DFT results

Compound	Symmetry	Method	Remark	Result	experiment
filled skutterudite CeRu4Sb12	-	r2SCAN+D4	-	a 9.295 angstrom	a = 9.272 Å
alpha-germanium monosulfide	-	optB88-vdW	-	a 10.707 angstrom; cell length b 3.686 angstrom; c 4.394 angstrom	a = 10.481, b = 3.646, c = 4.299 Å (diffraction, on the paper's own axes)
C14 Laves phase TaFe$_{2}$	-	vdW-DF3-opt2	-	a 4.721 angstrom; c 7.783 angstrom	a = 4.825, c = 7.875 Å (polycrystal, Guinier powder XRD)
YNiAl	P$\bar{6}$2m, #189	revPBE	-	a 7.087 angstrom; c 3.863 angstrom	a = 7.045, c = 3.845 Å (hexagonal ZrNiAl type, 300 K, powder XRD)
Nb5Ge3	I4/mcm	SCAN	-	a 10.159 angstrom; c 5.114 angstrom	a = 10.146, c = 5.136 Å (W5Si3 type)
sodium chloride	-	r2SCANh	-	a 5.606 angstrom	a = 5.65 Å
O'3-sodium nickel oxide	C2/m, #12	r2SCANh	-	a 5.318 angstrom; cell length b 2.807 angstrom; c 5.553 angstrom; unit-cell angle β 110.87 °	a = 5.319, b = 2.845, c = 5.583 Å (Rietveld refinement of powder X-ray and neutron diffraction, on the paper's own axes)
RbInS2	C2/c	GGA-PBEsol	-	a 11.077 angstrom; cell length b 11.077 angstrom; c 15.558 angstrom; unit-cell angle β 100.33 °	a = 11.065, b = 11.064, c = 15.58 Å (single crystal, 153 K, single-crystal X-ray diffraction, on the paper's own axes)
molybdenum pentafluoride	C2/m, #12	revPBE	it relaxed far from the starting structure	a 11.861 angstrom; cell length b 15.582 angstrom; c 6.889 angstrom; unit-cell angle β 80.39 °	a = 9.472, b = 14.12, c = 5.086 Å (single crystal, 100 K, single-crystal XRD, on the paper's own axes)
chalcopyrite lithium gallium telluride	I$\bar{4}$2d, #122	vdW-DF2	-	a 6.533 angstrom; c 12.415 angstrom	a = 6.338, c = 11.701 Å (chalcopyrite, 300 K, powder XRD)
NaSb	P2$_{1}$/c, #14	PBE+D3	-	a 6.598 angstrom; cell length b 6.283 angstrom; c 12.143 angstrom; unit-cell angle β 116.70 °	a = 6.8, b = 6.34, c = 12.48 Å (experimental cell quoted from Crystal Structures 1, on the paper's own axes)
Na6Si3OS8	P21/c	optB88-vdW	-	a 6.784 angstrom; cell length b 14.325 angstrom; c 17.439 angstrom; unit-cell angle β 112.34 °	-
rock-salt calcium sulfide	Fm$\bar{3}$m, #225	r2SCAN0	-	a 5.696 angstrom	a = 5.689 Å (rock salt, 298 K, X-ray diffraction)
antifluorite sodium selenide	-	MS2	-	a 6.755 angstrom	a = 6.799 Å (C1)
perovskite potassium cobalt fluoride	Pm$\bar{3}$m, #221	B3LYP	-	a 4.113 angstrom	a = 4.069 Å (cubic, single crystal, 294.6 K, X-ray Bond technique)
L21 Ni$_{2}$HfAl	-	optB88-vdW	-	a 6.078 angstrom	a = 6.08 Å